According to PBE, a (100) thin film of Na2CsBO3 (about 9 Å thick, with sulfur in place of the outermost oxygen) has an electron affinity of 1.69 eV. According to r2SCAN, the (100) surface of HfVSi [P4/nmm] (3.6 Å film) has a density of states within about 0.2 eV of the Fermi level of 1.099 states/eV per atom. At the PBE level, zinc-blende SiGe [F-43m] shows a lattice constant a of 5.613 Å, a density of 3.783 g/cm³, a mean distance to the nearest neighbour of 2.430 Å and a mean distance from Ge to its 4 nearest neighbours of 2.430 Å. According to PBEsol, Al2GeSiO7 [Cm, No. 8] has a theoretical band gap of 3.67 eV. According to PBE, a Zr_Sr (q = 0) center in NbZrSrBaO6 [F-43m, No. 216] (40 atoms per supercell) has a density of states within about 0.4 eV of the Fermi level of 0.340 states/eV per atom. According to PBE0@PBE, the (100) surface of CaSrH4 [Pmn21, No. 31] (slab thickness = 7.5 Å) has a theoretical band gap of 4.84 eV. At the PBEsol level, a v_Si (q = 0) center (5-fold site) in AuSrSi3 [I4mm, No. 107] (+0.75% biaxial strain in the (001) plane of the ordered structure, 25-atom supercell) shows a density of states within about 0.4 eV of the Fermi level of 0.302 states/eV per atom. According to PBE, the (11-20) surface of InAuTe2 [R3m, No. 160] (slab thickness = 4.6 Å) has an electron affinity of 3.84 eV. At the RPBE level, the (11-20) surface of Mg2HgZn2Te5 [R3m] (4.5 Å film) shows an electron affinity of 2.99 eV. According to PBEsol, the (110) surface of body-centered cubic Au (slab thickness = 4.6 Å) has a density of states within about 0.2 eV of the Fermi level of 0.334 states/eV per atom. According to LAK, a Bi_Sn center in SnGeO4 [P-421m, No. 113] (1 out of 4) (remark: doubtful: it includes the strain energy of another functional's geometry) has a substitution energy of 3.90 eV. At the PBEsol level, the (11-20) surface of 15R-ZnS (slab thickness = 5.7 Å) shows a mean distance to the nearest neighbour of 2.262 Å, a distance between the film's outermost nuclei of 4.062 Å and a shortest distance between two atoms of 2.232 Å. According to r2SCAN, a neutral Si vacancy (site 5 of 5) in NbW2GeSi5 [Cm] (27-atom cell) has a mean outward shift of the defect site's first shell of neighbours of -0.016 Å and a largest shift of a host atom of 0.117 Å. According to PBEsol, the (110) surface of CsCl-type MgPd [Pm-3m] (11.3 Å film) has a density of states within about 0.2 eV of the Fermi level of 0.387 states/eV per atom. At the PBE level, ZrCoBi [F-43m] shows a lattice constant a of 6.223 Å, a density of 9.897 g/cm³, a mean distance to the nearest neighbour of 2.695 Å and a mean distance from Bi to its 4 nearest neighbours of 2.695 Å. In experiments on it, a = 6.174 Å (polycrystal, X-ray diffraction). At the r2SCAN level, InLi [Pm-3m, No. 221] shows a volume of 18.9 Å³/atom. In experiments on InLi (Fd-3m), the volume is 19.53 Å³/atom (diffraction).